Simulation summary

crystal, symmetry, case, theory, result, expt.
LuVS₄, #15, -, SevenNet-0 (machine-learned potential), lowest optical phonon at the zone centre (negative if imaginary) 63.83 cm⁻¹, -
ScTiN, #187, -, PET-OMat-S (machine-learned potential), lowest optical phonon at the zone centre (negative if imaginary) 69.58 cm⁻¹, -
Hg₂ZnSeTe₂, #44, at 3 GPa, PET-OMat-S (machine-learned potential), lowest optical phonon at the zone centre (negative if imaginary) 11.29 cm⁻¹, -
Sc₂InN₃, #139, -, DFT (PBEsol), lowest optical phonon at the zone centre (negative if imaginary) 132.7 cm⁻¹; mean lattice thermal conductivity at 300 K 16.50 W/(m K); lattice thermal conductivity across the c axis at 300 K 18.80 W/(m K); mean lattice thermal conductivity at 300 K with a single isotope of each element 16.52 W/(m K), -
CuGaAl, P4/nmm, -, PET-MAD-S 1.6 (machine-learned potential), lowest optical phonon at the zone centre (negative if imaginary) 117.8 cm⁻¹, -
LaPtSb, #216, -, PET-OMat-S (machine-learned potential), lowest optical phonon at the zone centre (negative if imaginary) 83.39 cm⁻¹, -
In7N3Sb4, R3, -, DFT (PBEsol), lowest optical phonon at the zone centre (negative if imaginary) 39.47 cm⁻¹, -
BePbZn₂S₄, #121, -, PET-OMat-S (machine-learned potential), lowest optical phonon at the zone centre (negative if imaginary) 60.56 cm⁻¹, -
HgZnSSe, #156, +1% biaxial strain in the (0001) plane, DFT (PBEsol), lowest optical phonon at the zone centre (negative if imaginary) 32.75 cm⁻¹; mean lattice thermal conductivity at 300 K 1.246 W/(m K); lattice thermal conductivity across the c axis at 300 K 1.409 W/(m K); lattice thermal conductivity along the c axis at 300 K 0.919 W/(m K); mean lattice thermal conductivity at 300 K with a single isotope of each element 1.256 W/(m K), -
In4AlP5, I-4m2, -, DFT (r2SCAN), lowest optical phonon at the zone centre (negative if imaginary) 56.96 cm⁻¹; mean lattice thermal conductivity at 300 K 32.11 W/(m K); lattice thermal conductivity across the c axis at 300 K 36.51 W/(m K); mean lattice thermal conductivity at 300 K with a single isotope of each element 32.23 W/(m K), -
Mn4Pd4Ge, I4/mmm, on the lattice of Ag4Pd4Ge, DFT (r2SCAN), lowest optical phonon at the zone centre (negative if imaginary) 74.78 cm⁻¹, -
Hf2V2CN2, Imm2, -, PET-OMat-S (machine-learned potential), lowest optical phonon at the zone centre (negative if imaginary) 134.9 cm⁻¹, -
ZrMoSi₂, #25, -, PET-OMAD-S (machine-learned potential), lowest optical phonon at the zone centre (negative if imaginary) 165.5 cm⁻¹, -
KNaTiF₆, #149, -, DFT (PBEsol), lowest optical phonon at the zone centre (negative if imaginary) 59.87 cm⁻¹; mean electronic relative permittivity 2.027; long-wavelength refractive index (mean over directions) 1.424; birefringence (extraordinary less ordinary index) -0.021, -
CoPb₂, #140, -, hybrid DFT (HSE06), lowest optical phonon at the zone centre (negative if imaginary) 62.77 cm⁻¹, -
anatase (titanium dioxide), -, +4.5% shear strain between [100] and [001], DFT (PBEsol), lowest optical phonon at the zone centre (negative if imaginary) 133.6 cm⁻¹; lattice thermal conductivity across the c axis at 300 K 10.15 W/(m K), "TiO2 (I41/amd): thermal conductivity 13.9 W/(m K) (film, 345 nm, in the basal plane, 295 K, beam-offset time-domain thermoreflectance)"
chalcopyrite copper aluminum disulfide, #122, "+3% uniaxial strain along [001], other dimensions held", r²SCAN+D3(BJ), lowest optical phonon at the zone centre (negative if imaginary) 83.63 cm⁻¹; mean electronic relative permittivity 5.998; long-wavelength refractive index (mean over directions) 2.449; birefringence (extraordinary less ordinary index) 0.009, "unstrained CuAlS2 (chalcopyrite, I-42d): refractive index 2.4"
Hf3Ir6Zn2Ga, Immm, -, DFT (r2SCAN), lowest optical phonon at the zone centre (negative if imaginary) 87.20 cm⁻¹, -
In₂Al₄AsSb₅, #156, -, DFT (r2SCAN), lowest optical phonon at the zone centre (negative if imaginary) 27.19 cm⁻¹, -
Mg₂LiGaS₄, #121, -, DFT (PBEsol), lowest optical phonon at the zone centre (negative if imaginary) 114.4 cm⁻¹; mean electronic relative permittivity 4.506; long-wavelength refractive index (mean over directions) 2.123; birefringence (extraordinary less ordinary index) 0.035, -
K₂TaNbO₆, #44, -1% biaxial strain in the (010) plane, DFT (PBEsol), lowest optical phonon at the zone centre (negative if imaginary) -141.4 cm⁻¹; long-wavelength refractive index (mean over directions) 2.429, "KTa0.5Nb0.5O3 (alloy): refractive index 2.275 (film, at 488 nm)"
La3Al2, Immm, -, PET-OMat-S (machine-learned potential), lowest optical phonon at the zone centre (negative if imaginary) 45.26 cm⁻¹, -
LaIrIn3, I4mm, -, hybrid DFT (HSE06), lowest optical phonon at the zone centre (negative if imaginary) 39.25 cm⁻¹, -
NBrCl, #2, +0.8% biaxial strain in the (100) plane, HSE06+D3, lowest optical phonon at the zone centre (negative if imaginary) -127.0 cm⁻¹, -